Simulation summary

compound, symmetry, system, measured, functional, remark, result
triclinic CrCaP2O7, "P-1, triclinic", "neutral calcium-on-chromium antisite defect, cell size N_atoms = 44", -, r²SCAN, not the ground state, mean outward shift of the defect site's first shell of neighbours 0.210 Å; largest shift of a host atom 0.337 Å
TeO3, R-3c, "Rh substituting for Te, 1 in 8", undoped TeO3 (R-3c): band gap 3.1 eV (reanalysis of a published diffuse reflectance spectrum), HISS, -, calculated widest gap near the Fermi level 1.769 eV; calculated gap between filled and empty levels 1.769 eV; net spin moment of the cell 3 μB; largest spin moment on one atom 1.275 μB
cubic PdMoTiZr(110), "F-43m, cubic", 6.8 Å thick, -, GGA-PBEsol, -, surface energy 2.2 J/m2
rhombohedral Al5Ga2P4As3, "R3m, rhombohedral", "nitrogen-for-phosphorus substitution (site 3 of 4), 1/16 substitution", -, r²SCAN, -, lattice constant a 3.904 Å; lattice constant c 66.80 Å; mean distance from the doped site to its 4 nearest neighbours 2.045 Å; change in volume per atom -2.237 %
hexagonal In2ZnS4, "P63mc, hexagonal", -, volume 22.63 Å³/atom (diffraction), rev-vdW-DF2, -, volume 23 Å³/atom
monoclinic Ga3ZnLa(001), "P21/m, monoclinic", 22.8 Å thick, -, HSE, doubtful: it includes the strain energy of another functional's geometry, surface energy 0.9 J/m2
AgAu4Pd4, -, "slab model of the (100) surface, thickness: approx. 8 Å, indexing: ordered cell, substitution: Cu for outermost Au", -, GGA-PBEsol, -, density of states within about 0.2 eV of the Fermi level 0.881 states/eV per atom
cubic MnMoNbTa(110), "F-43m, cubic", 6.6 Å thick, -, HSE, -, work function 4.6 eV
trigonal W4SSe6Te, "P3m1, trigonal", "bromine-for-tellurium substitution, 1/4 substitution", -, r2SCAN+D3(BJ), -, substitution energy 0.2 eV
rhombohedral Sn4Pt2Rh(10-11), "R-3m, rhombohedral", 7.2 Å thick, -, r²SCAN, -, density of states within about 0.2 eV of the Fermi level 0.445 states/eV per atom
orthorhombic SnZrSe4, "Cmc21, orthorhombic", "nanosheet, 3 monolayers", -, r2SCAN+D3(BJ), -, calculated band gap 0.8 eV
monoclinic V2Cu3O8, "P21/c, monoclinic", "manganese-for-copper substitution (site 1 of 2), 1/6 substitution", "undoped V2Cu3O8 (phase not stated): band gap 2.28 eV (hydrothermal sample, PVP-assisted)", BEEF-vdW, not the ground state, calculated widest gap near the Fermi level 0.350 eV; calculated gap between filled and empty levels 0.000 eV